formula & space group & functional & result & expt. \\
\hline
CdAlBiTe & R3m & r²SCAN+rVV10 & theoretical min. direct gap 0.44 eV & - \\
CsAsCl$_{4}$ & #4 & HSE06 & theoretical min. direct gap 3.86 eV & - \\
cubic Mg$_{2}$Ge & - & r²SCAN0 & theoretical min. direct gap 2.69 eV; density ρ 3.15 g/cm^3; E$_{hull}$ (compound itself excluded from the hull) -109 meV/atom & smallest direct gap = 1.6 eV (fluorite, Γ15 to Γ1 transition, from optical spectra), density = 3.09 g/cm³ (cubic) \\
BaTa$_{6}$O$_{16}$ & #38 & HSE06 & theoretical min. direct gap 4.44 eV; theoretical E$_{g}$ (with SOC) 3.71 eV & - \\
ScAsS$_{4}$ & #2 & HSE06 & theoretical min. direct gap 2.17 eV; theoretical E$_{g}$ (with SOC) 2.13 eV & - \\
SiP & R3m & HSE06 & theoretical min. direct gap 2.77 eV & SiP (Cmc21): band gap = 1.71 eV \\
beta-Mg$_{3}$As$_{2}$ & - & HSE06 & theoretical min. direct gap 1.73 eV & Mg3As2 (cubic, Ia-3): band gap = 2.6 eV \\
Cd$_{3}$Ga$_{2}$Te$_{6}$ & #5 & HSE06 & theoretical min. direct gap 1.50 eV & - \\
C6H14N4 & C2/c & HSE06 & theoretical min. direct gap 4.29 eV & - \\
Ca5MnO6 & C2/m & HSE06 & theoretical min. direct gap 4.43 eV; density ρ 3.66 g/cm^3; E$_{hull}$ (compound itself excluded from the hull) 23 meV/atom & - \\
Sr2Al2SiO7 & P21 & HSE06 & theoretical min. direct gap 6.18 eV; theoretical E$_{g}$ (with SOC) 5.98 eV & Sr2Al2SiO7 (tetragonal, P-421m): optical gap = 5.72 eV (powder, host absorption edge, undoped, diffuse reflectance) \\
pseudobrookite Ga$_{2}$TiO$_{5}$ & - & r2SCAN & theoretical min. direct gap 3.48 eV & - \\
LiCrTiO$_{4}$ & #74 & HSE06 & theoretical min. direct gap 3.71 eV; density ρ 3.97 g/cm^3; E$_{hull}$ (compound itself excluded from the hull) -13 meV/atom & - \\
LiAg$_{4}$F$_{5}$ & #79 & HSE06 & theoretical min. direct gap 1.77 eV & - \\
CuTaO$_{3}$ & #12 & HSE06 & theoretical min. direct gap 2.92 eV; theoretical E$_{g}$ (with SOC) 2.85 eV & CuTaO3 (R-3c): band gap = 2.23 eV (powder, diffuse reflectance) \\
CuAlTe2 & I-42d & HSE06+D3 & theoretical min. direct gap 2.26 eV; theoretical E$_{g}$ (with SOC) 2.05 eV; density ρ 5.46 g/cm^3; E$_{hull}$ (compound itself excluded from the hull) -46 meV/atom & band gap = 2.06 eV (chalcopyrite, 300 K), band gap = 2.06 eV, density = 5.5 g/cm³ (chalcopyrite) \\